Calculations on Nb2Si3C5 (Imm2) with PET-MAD-S 1.6 (machine-learned potential) yield a bulk modulus K of 177 GPa.

With PW91, we obtain for an In4Sn(010) slab (C2/m) (7.1 Å slab) a D(E) averaged from about 0.2 eV below to about 0.2 eV above E_F of 0.601 states/eV per atom.

With DFT (PBE), we obtain for the (110) surface of Ru2IrAg (Pmmm) (8.9 Å film) a D(E) averaged from about 0.2 eV below to about 0.2 eV above E_F of 1.252 states/eV per atom.

Calculations on an In2CO(11-20) slab (R3m) (7.4 Å slab) with WC yield an IP of 4.75 eV.

With DFT (PBEsol), we obtain for a slab cut parallel to the (110) plane of AlRu (slab thickness of about 8 Å) a theoretical band gap of 0.00 eV.

Calculations on a SnSi2(101) slab (I4_1/amd) (8.0 Å film with H-terminated surfaces) with DFT (PBEsol) yield a surface energy referenced to the bulk and molecular H2 of 0.216 J/m^2.

With PET-MAD-S 1.6 (machine-learned potential), we obtain for NaMg4LaBi4 (P2/m) a polycrystalline shear modulus in the Voigt-Reuss-Hill approximation of 21.80 GPa and a Hill-averaged Young's modulus of 54.05 GPa.

Calculations on L12 LaSn3 (Pm-3m) with DFT (LDA) (remark: doubtful) yield a D(E) averaged from about 0.2 eV below to about 0.2 eV above E_F of 0.601 states/eV per atom and a mean Fermi velocity ⟨v_F⟩ of 6.091 10⁵ m/s.

With DFT (PBEsol), we obtain for a substitutional Ti impurity at the In site in chalcopyrite CuInSe2 (I-42d) (10% Ti-doped) (remark: doubtful: the moment doesn't fit the electron count, so bands are partly filled on this k-mesh) a total spin moment m_s of the cell of 0.750 μ_B and a maximum atom-resolved spin moment of 0.533 μ_B.

With MACE-MPA-0 (machine-learned potential), we obtain for NiSb2 (Pnnm) an average volume per atom of 21.6 Å³/atom. When NiSb2 (Pnnm) is measured, the volume is 19.00 Å³/atom (diffraction).

Calculations on the (110) surface of chalcopyrite CuGaSe2 (I-42d) (8.1 Å film) with PBE+D3 yield an E_vac − E_CBM of 4.01 eV. Experiment gives CuGaSe2 (I-42d) an electron affinity of 4 eV.

With DFT (PBE), we obtain for AgReO4 (I41/a) (remark: doubtful) a formation energy per atom of -1.29 eV/atom. When AgReO4 (I41/a) is measured, the formation enthalpy is -735.8 kJ/mol (evaluated thermochemical data).

With WC, we obtain for a substitutional Pb impurity at the In site in L21 LuAu2In (1 out of 8) a D(E) averaged from about 0.4 eV below to about 0.4 eV above E_F of 0.363 states/eV per atom.

Calculations on W3MoS8 (Pmm2) with PBE+D3(BJ) yield a unit-cell parameter a of 3.152 Å, a b of 12.12 Å and a unit-cell edge length c of 5.460 Å.

With DFT (r2SCAN), we obtain for an antifluorite Li2O(111) slab (13.4 Å slab) a theoretical direct band gap of 3.435 eV.

With DFT (r2SCAN), we obtain for a substitutional Li impurity at the Fe site in a sheet of FeS (12.5% Li-doped) a D(E) averaged from about 0.4 eV below to about 0.4 eV above E_F of 0.542 states/eV per atom.